According to r2SCANh, monoclinic NiP2 (No. 15) has an E_form of -0.5 eV per atom. In the lab, it shows a formation enthalpy of -129.3 kJ/mol (298 K, relative to white phosphorus).

According to MS2, ScCo2 (Fd-3m) has an E_form of -0.3 eV per atom. When ScCo2 (Fd-3m) is measured, the formation enthalpy is -97.49 kJ/mol, or -0.3368 eV/atom (powder, direct synthesis calorimetry).

According to HSE06+D3, antifluorite K2Te has an E_form of -1.2 eV per atom.

According to revPBE, orthorhombic CsPbBr3 (Pnma) has an E_form of -1.3 eV per atom.

At the BLYP level, AgCd2GaS4 (Pmn21) shows an E_form of -0.6 eV per atom.

At the r2SCAN-L level, Cs2AgVS4 (Fddd) shows an E_form of -1.1 eV per atom.

According to vdW-DF3-opt2, perovskite BaZrS3 (Pnma) has an E_form of -2.0 eV per atom.

At the optB86b-vdW level, η-Ni2Ti4O shows an E_form of -1.1 eV per atom.

At the rVV10 level, CsNO3 (No. 144) shows an E_form of -1.1 eV per atom. Experiment gives CsNO3 (P31) a formation enthalpy of -506 kJ/mol (298 K).

At the vdW-DF3-opt2 level, WAl4 (Cm) shows an E_form of -0.1 eV per atom.

According to r2SCANh, olivine NiLiPO4 has an E_form of -2.3 eV per atom.

At the optB88-vdW level, CsCl-type GaNi shows an E_form of -0.3 eV per atom. Experiment gives it a formation enthalpy of -91 kJ/mol (B2).

At the DFT (LDA) level, chalcopyrite GaCuTe2 (No. 122) shows an E_form of -0.2 eV per atom. In experiments on it, the formation enthalpy is -168.2 kJ/mol.

According to SCAN, D024 TiPd3 (P63/mmc) has an E_form of -0.7 eV per atom. As measured, TiPd3 (P63/mmc) has a formation enthalpy of -260 kJ/mol (powder, direct synthesis calorimetry).

At the BEEF-vdW, with its ensemble's spread level, calcite-type ZnCO3 shows an E_form of -1.4 eV per atom. Experimentally, it has a formation enthalpy of -810.7 kJ/mol (298 K).

According to PBE0, Pr3Ga3Ge2O10S3 (P-62c) has an E_form of -2.3 eV per atom.

At the optB88-vdW level, CrBr3 (R-3) shows an E_form of -0.8 eV per atom. Measurements on it find a formation enthalpy of -427 kJ/mol, or -1.11 eV/atom (298 K).

According to r2SCAN+rVV10, NaCl-type ThN has an E_form of -1.8 eV per atom. Experiment gives ThN (Fm-3m) a formation enthalpy of -90.6 kcal/mol (298 K, derived using literature Th3N4 formation enthalpy and assumed heat capacity change, N2 equilibrium pressure).

According to rVV10, bertrandite (Be4Si2O9H2) has an E_form of -2.6 eV per atom.

According to rev-vdW-DF2, LaSbS2Br2 (No. 14) has an E_form of -1.4 eV per atom.

At the RPBE level, cubic SrGeO3 shows an E_form of -1.9 eV per atom.

According to rev-vdW-DF2, inverse spinel Fe2NiO4 (No. 74) has an E_form of -1.3 eV per atom. Experiment gives Fe2NiO4 (trevorite, Fd-3m) a formation enthalpy of -258.1 kcal/mol.

At the DFT-PBE level, B1 NaI shows an E_form of -1.3 eV per atom. As measured, NaI (Fm-3m) has a formation enthalpy of -288 kJ/mol, or -1.49 eV/atom (298 K).

According to PET-MAD (a learned potential that was trained on r2SCAN), at its own relaxed structure and not DFT's, D022 Pd3Ta (No. 139) has an E_form of -0.5 eV per atom. In the lab, it shows a formation enthalpy of -144.4 kJ/mol (direct synthesis calorimetry at 1473 K).

According to revTPSS, rutile TiO2 (No. 136) has an E_form of -3.1 eV per atom. As measured, it has a formation enthalpy of -943.9 kJ/mol (298 K, CODATA review of thermochemical data).

According to DFT-r2SCAN, CuCsS6 (No. 2) has an E_form of -0.4 eV per atom.

According to r2SCAN+rVV10, corrected for spin-orbit coupling, langasite-type TaGa3Ca3Si2O14 has an E_form of -3.0 eV per atom.

At the DFT (LDA) level, rock-salt NbC (Fm-3m) shows an E_form of -0.6 eV per atom. In the lab, it shows a formation enthalpy of -134.9 kJ/mol (298 K).

According to DFT-PBEsol, LiGaS2 (Pna21) has an E_form of -1.0 eV per atom.

At the vdW-DF3-opt2 level, Cu3N (No. 221) shows an E_form of 0.2 eV per atom. In the lab, Cu3N (Pm-3m) shows a formation enthalpy of 17.7 kcal/mol.

At the rVV10 level, AlO2H (No. 31) shows an E_form of -2.4 eV per atom. Experimentally, AlO2H (boehmite) has a formation enthalpy of -996.1 kJ/mol, or -2.581 eV/atom (298 K, recommended value).

According to rVV10, LiH (Fm-3m) has an E_form of -0.5 eV per atom. As measured, LiH (Fm-3m) has a formation enthalpy of -90.8 kJ/mol (rock-salt, 298 K).